DD-RSH-CAM gives CdZn5Se6 (space group R3m) a theoretical E_gap of 2.41 eV. Experiment gives CdZn5Se6 (alloy, F-43m) a band gap of 2.43 eV (295 K, free-exciton photoluminescence).
MACE-MPA-0 (machine-learned potential) predicts that Ta2B (space group R3m) (remark: doubtful: it relaxed to a cell whose proportions differ from the given one's by over 8%) has a ΔEf of -0.34 eV atom⁻¹.
DFT-PBEsol gives Ga2AlPSb2 (space group P3m1) a bulk modulus B0 of 61 GPa.
DFT-PBEsol predicts that HfZrN (space group P3m1) has a bulk modulus B0 of 169 GPa.
DFT-PBEsol predicts that Mg2Ni4AsP3 (space group Amm2) has a wavenumber of the lowest-lying optical phonon at the Brillouin zone centre (negative if imaginary) of 71.73 cm⁻¹.
DFT (r2SCAN) gives Cu2Sb-type MnAlGe (space group P4/nmm) (at 15 GPa) a magnetization M of 0.73 Bohr magnetons per atom. When MnAlGe (Cu2Sb type, P4/nmm) at ambient pressure is measured, the saturation moment per atom is 0.567 μB (spontaneous moment).
DFT-PBEsol predicts that Au2Ga2Te3Se (space group C2) (remark: without LO-TO splitting) has an ω_max(Γ) of 213 cm⁻¹.
optB88-vdW predicts that NaAuPbTe2 (space group P2/c) has an atomic volume of 33.5 Å³ per atom.
DFT (r2SCAN) predicts that CsKPdI4 (space group Pmmm) has a ΔEf of -1.25 eV atom⁻¹.
r²SCAN+D3(BJ)+SOC predicts that In2AlSbAs2 (space group Cm) has an atomic volume of 28.1 Å³ per atom.
DFT-PBEsol gives In3AlSb3As (space group Cm) an atomic volume of 31.4 Å³ per atom.
rev-vdW-DF2 predicts that H6S2IBr (space group R3m) has an atomic volume of 16.8 Å³ per atom.
r²SCAN+D3(BJ) predicts that Ba2Al2O5 (space group C2/m) has an atomic volume of 14.0 Å³ per atom.
hybrid DFT (HSE06) predicts that Cr4Ru (space group I4/m) (+1% biaxial strain in the (001) plane) has a theoretical E_gap of 0.00 eV.
PBEsol+D3(BJ) predicts that Pb2HgZn3O6 (space group P3m1) has a ΔEf of -1.04 eV atom⁻¹.
GW (G0W0@PBE) predicts that HfSi5C6 (space group R3) (under biaxial strain of -3% in the (0001) plane) has a theoretical E_gap of 2.15 eV.
SevenNet-0 (machine-learned potential) gives Ti2IrB2 (space group P4/mbm) (remark: doubtful: it relaxed to a cell whose proportions differ from the given one's by over 8%) a bulk modulus B0 of 259 GPa.
optPBE-vdW predicts that Sb4Se3 (space group R-3m) (remark: doubtful: differences from other cells or methods may come from unequal k-meshes, smearings or other settings) has a wavenumber of the lowest-lying optical phonon at the Brillouin zone centre (negative if imaginary) of 26.30 cm⁻¹.
MACE-MPA-0 (machine-learned potential) gives Ba2ZrTiO6 (space group Fm-3m) (-1.5% uniaxial strain along [111]) an atomic volume of 14.1 Å³ per atom.
rSCAN predicts that Ag2CuAsS4 (space group I-4) has an electron effective mass m* of 0.12 m₀.
DFT (LDA) gives HfSn3SSe7 (space group P3m1) a ΔEf of -0.60 eV atom⁻¹.
DFT (r2SCAN) predicts that ThCr2Si2-type SrCo2Si2 has a wavenumber of the lowest-lying optical phonon at the Brillouin zone centre (negative if imaginary) of 153.4 cm⁻¹.
DFT-PBEsol gives SiN2 (space group Pa-3) (under biaxial strain of -2.4% in the (001) plane) (remark: without LO-TO splitting) an ω_max(Γ) of 1071 cm⁻¹.
HSEsol predicts that CsCl-type CoSi (space group Pm-3m) (remark: without LO-TO splitting) has an ω_max(Γ) of 292 cm⁻¹. Experiment gives CoSi (P213) a highest zone-centre phonon of 420 cm⁻¹ (single crystal, infrared reflectivity).